{"formula": "Li2HCl", "sg": "R-3m", "case": "+3% biaxial strain parallel to (0001), zero out-of-plane strain", "xc": "PBEsol", "harmonic average of the effective mass of holes over crystal directions [m_e]": 0.772, "E(ε) − E(0) [meV/atom]": 4.841, "mean in-plane normal stress in the tension-positive convention [GPa]": 2.477}
{"formula": "CoNiCu", "sg": "P3m1", "xc": "RPA@PBEsol", "remark": "doubtful: it includes the strain energy of another functional's geometry", "E − E(P4/nmm) [meV/atom]": 35.95}
{"formula": "MoCl3", "sg": "Pm-3m", "case": "at 0.5 GPa", "xc": "PBEsol", "volume [A^3/atom]": 26, "experiment": "MoCl3 (C2/c) at ambient pressure: volume 22.32 Å³/atom (diffraction)"}
{"formula": "Ca2MnSe3", "sg": "Cmcm", "case": "spins ferromagnetic", "xc": "LDA", "remark": "doubtful: it includes the strain energy of another functional's geometry", "formation energy from the elements [eV atom⁻¹]": -1.3}
{"formula": "C4Cl3CoO4Pb", "sg": "R3", "xc": "HSE06+D3", "remark": "without LO-TO splitting", "highest optical phonon frequency at Γ [1/cm]": 2235}
{"formula": "alpha-UCdO4", "xc": "r2SCAN", "remark": "without LO-TO splitting", "highest optical phonon frequency at Γ [1/cm]": 659}
{"formula": "P8Se11O", "sg": "P1", "xc": "rev-vdW-DF2", "volume [A^3/atom]": 24}
{"formula": "C4H12F4O2Te2Pb2", "sg": "P-1", "case": "at p = 4.5 GPa", "xc": "r2SCAN+rVV10+SOC", "harmonic average of the effective mass of holes over crystal directions [m_e]": 1.652}
{"formula": "Zr4BN3", "sg": "Pm-3m", "xc": "r2SCAN", "lattice parameter along the a axis [angstrom]": 4.656, "ρ_calc [g/cc]": 6.872, "average nearest-neighbor distance [angstrom]": 2.328, "shortest center-to-vertex distance in the N coordination polyhedron [angstrom]": 2.328, "maximum first-shell N–neighbour separation r_max [angstrom]": 2.328}
{"formula": "CoPtPd2Si5", "sg": "P3m1", "case": "uniaxial [0001] strain of +3%", "xc": "rMS-RPBEl", "density of states N(E) averaged over approximately EF ± 0.2 eV [states/eV per atom]": 0.341}
{"formula": "Ni5AgP", "sg": "P4/mmm", "xc": "revTPSS", "remark": "doubtful: it includes the strain energy of another functional's geometry", "formation energy from the elements [eV atom⁻¹]": -0.1}
{"formula": "TaPt3Se8", "sg": "C2/m", "xc": "r2SCAN+D3(BJ)", "volume [A^3/atom]": 22}
{"formula": "Cd2Pb8Se3STe6", "sg": "Pm", "xc": "r2SCAN", "remark": "doubtful: the cells may differ in a second way, such as a distortion that only some of them made, so their differences needn't come from the stated change", "formation energy from the elements [eV atom⁻¹]": -0.5}
{"formula": "scheelite lutetium vanadate", "case": "+0.8% equibiaxial strain in (001)", "xc": "r2SCAN", "remark": "doubtful", "harmonic average of the effective mass of holes over crystal directions [m_e]": 2.161}
{"formula": "MgCd2F6", "sg": "P-31m", "xc": "RPA@r2SCAN", "remark": "doubtful: it includes the strain energy of another functional's geometry", "formation energy from the elements [eV atom⁻¹]": -2.8}
{"formula": "NaHS (sodium sulfhydrate)", "sg": "P21/m", "xc": "HSE06", "volume [A^3/atom]": 17}
{"formula": "Al3AsS3", "sg": "Cm", "xc": "sX-LDA", "strong-absorption onset (α = 10 μm⁻¹) [eV]": 3.978, "power reflection coefficient at 589 nm [%]": 18.37, "refractive index at a wavelength of 589 nm": 2.500, "k at 589 nm": 0.005, "refractive index at a wavelength of 193 nm": 2.370, "k at 193 nm": 2.230}
{"formula": "CsUTiTe5", "sg": "Pmma", "case": "+2.4% biaxial strain parallel to (001), zero out-of-plane strain", "xc": "HSE06", "calculated electronic band gap [eV]": 0.0}
{"formula": "zinc-blende BeSe", "sg": "F-43m", "case": "-3% biaxial strain in the (111) plane, other dimensions held", "xc": "PBEsol", "electron effective mass m* [m_e]": 0.33}
{"formula": "ZrTaW2C4", "sg": "C2/m", "case": "at 4.5 GPa", "xc": "r2SCAN", "maximum first-shell Ta–neighbour separation r_max [angstrom]": 2.274, "relative volume change [%]": -1.374}
{"formula": "Sc4BiSe3", "sg": "Pmmm", "xc": "r2SCAN", "ρ_calc [g/cc]": 5.874, "average nearest-neighbor distance [angstrom]": 2.751}
{"formula": "Hf4O4TeS3", "sg": "Amm2", "xc": "r2SCAN+D3(BJ)", "calculated electronic band gap [eV]": 0.7}
{"formula": "Mg2Co10As3P", "sg": "C2", "xc": "HSEsol", "density of states N(E) averaged over approximately EF ± 0.4 eV [states/eV per atom]": 0.268, "spin polarization around the Fermi energy [%]": 9.63, "largest local spin magnetic moment μ_spin [Bohr magnetons]": 1.962}
{"formula": "In3LaAs2", "sg": "P-3m1", "xc": "LDA", "volume [A^3/atom]": 23}